Computed values

DFT (LDA) gives TiZrO4 (P21/m, no. 11) a ΔE_f of -3.62 eV per atom. In the lab, TiZrO4 (Pbcn) shows a formation enthalpy of -2024.1 kJ/mol, or -3.4964 eV/atom (298 K).
DFT (PBE) gives ErFe5Sn (Pnma, no. 62) a lattice parameter a of 8.124 Å, a unit-cell edge length b of 4.963 Å and a c-axis length of 10.36 Å.
DFT (PBE) gives Ba2MnCrO6 (P4/mmm) (remark: not the ground state) a volume per atom of 12.3 Å³ per atom.
PET-MAD-S 1.6+D3(BJ) (machine-learned potential) predicts that SiGe5N8 (Pm, no. 6) (biaxially strained by -0.75% in the (001) plane) has a volume per atom of 11.8 Å³ per atom.
WC predicts that zinc-blende aluminum nitride (P = 3 GPa) has an effective mass of electrons of 0.37 m₀.
DFT (PBE) gives PbCaZr2O6 (Cmmm, no. 65) an incompressibility of 149 GPa.
DFT (PBEsol) gives Ti2Si3C5 (P3m1, no. 156) (-0.5% [0001] uniaxial strain) (remark: doubtful) an effective mass of electrons of 0.90 m₀.
DFT (LDA) predicts that SrLaAuSi3 (Amm2, no. 38) (remark: doubtful) has a N(E) within ~0.4 eV of E_F of 0.445 states/eV per atom.
DFT (r2SCAN) gives HfNb3N4 (Imm2, no. 44) a lattice parameter a of 3.004 Å, a unit-cell edge length b of 11.10 Å, a c-axis length of 5.211 Å, a mass per unit volume of 9.814 g/cm³, a mean NN distance of 2.207 Å and a minimum distance from Hf to its nearest neighbors of 2.237 Å.
WC gives RbAgI2 (P-3m1) (at 1 GPa) a volume per atom of 34.7 Å³ per atom.
rSCAN gives Cd4SSe2Te (Pmm2, no. 25) a theoretical energy band gap of 0.93 eV.
DFT (LDA) predicts that Ga3NSb2 (I-4m2, no. 119) has a N(E) within ~0.2 eV of E_F of 0.328 states/eV per atom.
DFT (r2SCAN) gives K3Mn2NiO6 (P-1, no. 2) a net spin moment of 0.58 μB per atom.
DFT (LDA) gives LiBaTiH6 (F-43m, no. 216) (remark: doubtful: it includes the strain energy of another functional's geometry) a ΔE_f of -0.35 eV per atom.
DFT (r2SCAN) gives Mg3NiP2O9 (C2/m) a theoretical E_CBM − E_VBM over the mesh k-points only (may exceed the true E_g, taken as 0 if below 0.1 eV) of 2.43 eV.
DFT (LDA) gives Pb2SSe (R-3m, no. 166) (+1.5% equibiaxial strain in (0001), other strain components zero) a theoretical minimum direct band gap of 0.417 eV. Experimentally, unstrained PbS0.5Se0.5 (alloy, Fm-3m) has a band gap of 0.33 eV (300 K).
hybrid DFT (HSE06) gives LaLuAl2O6 (R32, no. 155) a theoretical energy band gap of 6.76 eV.
DFT (PBE) gives rock-salt ZrN (Fm-3m) (-1.6% uniaxial strain along [001]) a mass per unit volume of 7.283 g/cm³, a mean NN distance of 2.260 Å, a minimum distance from N to its nearest neighbors of 2.260 Å, a distance from nitrogen to the furthest atom in its first coordination sphere of 2.304 Å and a mean transverse normal strain of 0.299 %. In the lab, unstrained ZrN (rocksalt, Fm-3m) shows a density of 7.3 g/cm³ (X-ray density).
PET-OMat-S (machine-learned potential) gives WVO4 (Cmmm, no. 65) (remark: doubtful: it relaxed to a cell whose proportions differ from the given one's by over 8%) a volume per atom of 11.5 Å³ per atom.
PBE+D3(BJ) gives tellurium (Te) (P4/mmm, no. 123) a N(E) within ~0.4 eV of E_F of 0.578 states/eV per atom.
DFT (PBE) predicts that a free-standing 2D crystal of tungsten disulphide (WS2) has an electron affinity (EA) of 3.91 eV.
PBE+U gives Na2ZnFeF7 (Ima2, no. 46) a lattice parameter a of 10.56 Å, a unit-cell edge length b of 7.624 Å and a c-axis length of 7.334 Å.
PBEsol+D3(BJ) predicts that a sheet of InGa5Te6 (+2.4% biaxial strain in its plane) has a VBM depth below vacuum of 5.23 eV.
DFT (PBE) predicts that NbNiSi (F-43m) (on the lattice of MoNiSi) has a N(E) within ~0.2 eV of E_F of 0.911 states/eV per atom, an average electron speed at the Fermi level of 3.184 10⁵ m/s and a highest spin magnetic moment among all atomic sites of 0.000 μ_B.
PBE+D3 gives Li4AsH (I41/a, no. 88) a directionally averaged hole effective mass (harmonic mean) of 0.938 m₀, a Hill shear modulus of 12.95 GPa, a Young's modulus (Voigt–Reuss–Hill average) of 34.28 GPa, an elastic stiffness coefficient c11 of 43.27 GPa and an elastic stiffness coefficient c12 of 26.03 GPa.
PET-OMAD-S (machine-learned potential) predicts that PdNiGe2 (P21/m, no. 11) (biaxially strained by +3% in the (010) plane) has an elastic strain energy of 7.097 meV atom⁻¹ and a mean in-plane stress σ_∥ (positive = tensile) of 2.643 GPa.
DFT (LDA) predicts that SnGeSeTe (R3m, no. 160) (under uniaxial strain of +3% in the [0001] direction, other dimensions fixed) has a theoretical minimum direct band gap of 0.346 eV.
DFT (PBEsol) predicts that InSbAlAs3 (Imm2) has a mass per unit volume of 4.825 g/cm³, a mean NN distance of 2.581 Å, a lattice parameter a of 4.191 Å, a unit-cell edge length b of 4.267 Å, a c-axis length of 18.79 Å and an average distance from the Sb site to its 4 nearest neighbors of 2.788 Å.
DFT (PBEsol) gives alpha-titanium an elastic stiffness coefficient c13 of 82.09 GPa, an elastic stiffness coefficient c33 of 199.6 GPa, an elastic stiffness coefficient c44 of 41.80 GPa, a Poisson's ratio from the Hill-averaged bulk and shear moduli of 0.332, a speed of sound (longitudinal, polycrystalline) of 6.123 km s⁻¹ and a transverse acoustic velocity v_T in polycrystalline form of 3.072 km s⁻¹. In the lab, Ti (P63/mmc) shows a C13 of 66 GPa (single crystal), a C33 of 180.7 GPa (α, hexagonal close-packed, single crystal, 298 K, adiabatic), a C44 of 46.7 GPa (hcp), a Poisson's ratio of 0.33 (α (hcp), 293 K), a longitudinal speed of sound of 6100 m/s (typical value) and a transverse speed of sound of 3.12 km/s (at room temperature).
WC gives lead sulphide (PbS) (P63/mmc, no. 194) an effective mass of electrons of 0.27 m₀. Experimentally, PbS (halite, Fm-3m) has an electron mass of 0.16 m_e.
HSE06@PBE gives Ga2B2N3P (Pmm2, no. 25) (P = 2 GPa) a theoretical energy band gap of 2.48 eV.
DFT (PBE) gives BaPbSr2Hf4O12 (I4/mmm, no. 139) (P = 15 GPa) a dilatation ΔV/V of -7.613 %.